Simulation summary

Task: estimate the PBEsol result for Cu3K2CsC6 (C2/m).
Answer: ΔH_f 0.38 eV per atom

Task: estimate the rVV10 result for C6H6O7 (P212121) (at 1.5 GPa).
Answer: theoretical direct gap E_g,dir 4.256 eV

Q: What does LDA give for RbKLiP (P63mc) (remark: doubtful: it relaxed to a cell whose proportions differ from the given one's by over 8%)?
A: The average volume per atom is 27.2 Å^3/atom.

Q: What does MACE-MPA-0 (machine-learned potential) give for Ni2PdPtFe4 (Cmmm)?
A: The bulk modulus K is 174 GPa.

Task: estimate the rev-vdW-DF2 result for GaRe2C (P-6m2).
Answer: electronic DOS in a window of about ±0.2 eV centered on the Fermi energy 0.703 states/eV per atom and average Fermi velocity 4.167 10⁵ m/s

Q: What does AM05 give for AgSrBaAs (F-43m)?
A: The lowest zone-center optical phonon frequency (negative if imaginary) is 81.86 cm^-1.

Q: What does EAM (force field) give for PtAuPd6 (P4/mmm)?
A: The polycrystalline shear modulus in the Voigt-Reuss-Hill approximation is 49.63 GPa, the VRH Young's modulus is 136.9 GPa, the elastic stiffness constant C11 is 231.0 GPa, the elastic stiffness constant C12 is 172.1 GPa, the elastic stiffness constant C13 is 167.6 GPa and the elastic stiffness constant C33 is 222.2 GPa.

Task: estimate the PBEsol result for chalcopyrite lithium gallium selenide.
Answer: theoretical band gap E_g 2.09 eV
When LiGaSe2 (I-42d) is measured, the band gap is 3.3 eV (powder, diffuse reflectance).